formula & space group & system & method & remark & result & expt. \\
\hline
PbNi$_{2}$Hf$_{2}$Si & P-4m2, tetragonal & - & PBE & - & mixing enthalpy with respect to F-43m HfNiSi and F-43m HfNiPb 53.39 meV/atom & - \\
CoNiGeSi & Pmc21 & (010) surface, 17.7 Å film & PBE & - & work function 4.31 eV & - \\
Al$_{3}$ScY$_{2}$La$_{2}$O$_{12}$ & P-4, tetragonal & - & PBE+rVV10L & - & harmonic average of the effective mass of holes over crystal directions 1.099 m_e & - \\
VAlTe$_{4}$ & P2/m, monoclinic & - & PBE+D3(BJ) & - & mean density of states in a window of roughly ±0.2 eV centred on E$_{F}$ 0.612 states/eV per atom; spin polarisation in the vicinity of the Fermi level 30.82 %; maximum site-projected spin moment 1.072 μ_B & - \\
titanium orthosilicate (TiSiO$_{4}$) & Cmmm, orthorhombic & (010) slab, film thickness 15.6 Å & PBE+U & - & CBM depth below vacuum 5.99 eV & - \\
Ge$_{2}$SSe & - & Bi$_{\mathrm{Ge}}$ (next to 2 S and 1 Se) in a sheet, 1 out of 16 & PBEsol & doubtful & work function 3.52 eV & - \\
AgP2VSe6 & C2 & - & LDA & doubtful: it includes the strain energy of another functional's geometry & ΔH$_{f}$ -0.21 eV per atom & - \\
Zn$_{2}$PBr & P3m1, trigonal & Si$_{\mathrm{P}}$, 1 out of 9 & LDA+U & - & computed HOMO-LUMO energy gap ΔE$_{HL}$ 0.000 eV & - \\
ZrTiSi4 & F222 & - & PBEsol & - & mean density of states in a window of roughly ±0.2 eV centred on E$_{F}$ 0.358 states/eV per atom & - \\
PtHfSi & Pnma, orthorhombic & (001) slab, film thickness 18.7 Å & r²SCAN+D3(BJ)-ATM & - & work function 4.21 eV & - \\
zirconium titanate (ZrTiO$_{4}$) & P2/c, monoclinic & (001) slab, film thickness 10.2 Å & GLLB-SC & - & computed VBM–CBM gap 4.58 eV & bulk ZrTiO4 (alloy, Pbcn): band gap = 3.65 eV (diffuse reflectance at room temperature) \\
GaAl2Sb3 & P3m1 & Sn substituting for Sb (next to 1 Al and 3 Ga), 1 in 12 & revTPSS & doubtful: it includes the strain energy of another functional's geometry & energy of substitution 0.77 eV & - \\
Al$_{5}$Cu$_{4}$Au & Cm, monoclinic & (010) slab, film thickness 8.2 Å & r2SCAN & - & work function 4.80 eV & - \\
CdMg$_{3}$O$_{4}$ & C2/m, monoclinic & (010) slab, film thickness 7.7 Å & PBE & - & CBM depth below vacuum 3.77 eV & - \\
NbTi$_{4}$N$_{5}$ & Immm, orthorhombic & (001) slab, film thickness 7.5 Å & LDA & doubtful: it includes the strain energy of another functional's geometry & surface energy per unit area 3.35 J m⁻² & - \\
InBP$_{2}$ & P3m1, trigonal & (11-20) slab, film thickness 3.6 Å & LDA & - & VBM depth below vacuum 5.44 eV & - \\